First-principles data

| Crystal | Space group | System | Method | Remark | Result | experimental value |
|---|---|---|---|---|---|---|
| yttrium nickel silicide YNiSi | P4/nmm | - | r²SCAN | - | resistivity times mean free path, ρλ (along c) 24.22 10⁻¹⁶ Ω m² | - |
| Pb₆CdSTe₆ | R3m | - | HSE06 | - | calculated smallest direct gap 1.034 eV | - |
| potassium niobium oxide KNbO₂ | R3m | - | PBEsol | - | bulk modulus 150 GPa | - |
| MgZr2Ge | P4/mmm | - | PET-MAD-S 1.6 (machine-learned potential) | - | lowest optical phonon at the zone centre (negative if imaginary) 137.7 cm⁻¹ | - |
| GeS₂ | Fdd2 | - | PET-MAD-S 1.6 (machine-learned potential) | doubtful: it relaxed to a cell whose proportions differ from the given one's by over 8% | volume 26.8 Å³/atom | volume 24.82 Å³/atom (diffraction) |
| strontium gadolinium oxide SrGdO₄ | Cm | - | TM | - | spin polarisation near the Fermi level 99.40 %; largest spin moment on one atom 6.717 μB | - |
| WAg intermetallic | P4/nmm | - | MS1 | - | energy of formation 0.46 eV/atom | - |
| HgBe₃S₂Se₂ | Cmm2 | - | r2SCAN-L | - | volume 18.6 Å³/atom | - |
| ZrWS2Te2 | P3m1 | - | r2SCAN+rVV10 | without LO-TO splitting | top optical phonon 369 cm-1 | - |
| CaCoS2O8 | C2/m | - | HSE06 | - | calculated band gap 4.95 eV | - |
| SrIn2O4 | Pnma | - | PBEsol | - | volume 13.2 Å³/atom | volume 13.10 Å³/atom (diffraction) |
| cesium sodium cadmium sulfide CsNaCdS₂ | P3m1 | - | PBEsol | without LO-TO splitting | top optical phonon 279 cm-1 | - |
| ordered Ba₀.₅Sr₀.₅SnN₂ | I4̄ | -1% [110] uniaxial strain | DSH+SOC | - | calculated smallest direct gap 2.707 eV | - |
| francium scandium fluoride Fr₃ScF₆ | I4/m | fixed Fr₃LuF₆ cell | PBEsol | - | mean electronic relative permittivity 2.443; long-wavelength refractive index (mean over directions) 1.563; birefringence (extraordinary less ordinary index) 0.011 | - |
| ScTi₃ intermetallic | Cmcm | - | r²SCAN | - | volume 18.8 Å³/atom | - |
| Ti | Fddd | - | TM | - | density of states within about 0.2 eV of the Fermi level 2.060 states/eV per atom; mean Fermi velocity 2.282 10⁵ m/s | - |
| zirconium telluride ZrTe₂ | R3̄m | +0.5% (0001) biaxial strain | HSE06+D3(BJ) | without LO-TO splitting | top optical phonon 233 cm-1 | - |
| Mg2GeZn2O5 | R3m | - | PBEsol | doubtful | mean electron mass 0.86 m_e | - |
| LaRu2Ga2C | P4/mmm | - | HSE06 | - | energy of formation -0.55 eV/atom | - |
| Cu2CdIn2Se5 | Cm | - | MACE-MPA-0+D3(BJ) (machine-learned potential) | without LO-TO splitting | top optical phonon 224 cm-1 | - |
| W2IrRu | P4/mmm | - | HSEsol | - | bulk modulus 375 GPa | - |
| BAl₂P₂As | I4̄m2 | - | r²SCAN | - | energy of formation -0.35 eV/atom | - |
| V₅Ir intermetallic | Cmmm | - | RPA@r2SCAN | - | energy of formation -0.33 eV/atom | - |
| LaPd5Sn2 | I4/mmm | - | LDA (VWN) | - | density of states within about 0.4 eV of the Fermi level 0.362 states/eV per atom | - |